* Ca2MnTaO6 (P21/c): DFT-PBE volume 11.9 Å³/atom
* MnMoCl6 (P1): r²SCAN+U+rVV10 (remark: the magnetic order is undecided) largest atomic moment 4.44 μB, magnetisation 0.00 T, lead of parallel spins over the best other order 0.0 meV per magnetic atom
* zirconium trisulfide (P21/m): DFT-r2SCAN electronic permittivity by r2SCAN 6.83
* Pd2Cu2Au (P4/nmm): DFT-r2SCAN magnetic moment 0.00 μB/atom
* yttrium(III) telluride (P-31m): DFT-PBE calculated band gap 0.98 eV
* PdGeTeO6 (P312): DFT-HSE06 volume 11.4 Å³/atom
* LaPtAl2 (Cmcm): DFT-PBE magnetic moment 0.00 μB/atom
* TmAu3 (P63/mmc): DFT-PBE volume 19.8 Å³/atom [measured: TmAu3 (Pmmn): volume 18.83 Å³/atom (diffraction)]
* MnSnF6 (R-3): r²SCAN+U+rVV10 magnetic moment 0.00 μB/atom
* TiAl3-type HfGa3: DFT-PBE shear modulus 71 GPa, Young's modulus 173 GPa
* Tb3Ta2B10 (P6/mmm): DFT-PBE formation energy -0.69 eV/atom
* CrV(PO4)2F2 (P-1): r²SCAN+U formation energy -2.48 eV/atom
* CsFeSiO4 (P63): DFT-PBE formation energy -2.08 eV/atom
* MgBe5P4 (R3m): DFT-r2SCAN volume 13.8 Å³/atom
* CaFeVO5 (C2/c): DFT-r2SCAN lead of parallel spins over the best other order -231 meV per magnetic atom
* Nb3C14Te6 (P-6): r²SCAN+rVV10 (remark: the magnetic order is undecided) magnetic moment 0.13 μB/atom
* Ti2VCo3B3 (Amm2): DFT-r2SCAN calculated band gap 0.00 eV
* GeS2 (C2/m): DFT-PBE magnetic moment 0.00 μB/atom
* NdTl (P4/mmm): DFT-PBE formation energy -0.39 eV/atom
* BiCdS2Br (C2/m): DD-r²SCANH with spin-orbit coupling calculated band gap 2.40 eV
* Ca9Ge (P-31m): DFT-r2SCAN volume 41.2 Å³/atom
* copper germanate (P21/c): DFT-r2SCAN (remark: the magnetic order is undecided) magnetic moment 0.00 μB/atom
* LiMg2Rh (P63/mmc): DFT-r2SCAN volume 17.3 Å³/atom
* Rb5CuP2 (R-3m): r²SCAN+rVV10 magnetic moment 0.00 μB/atom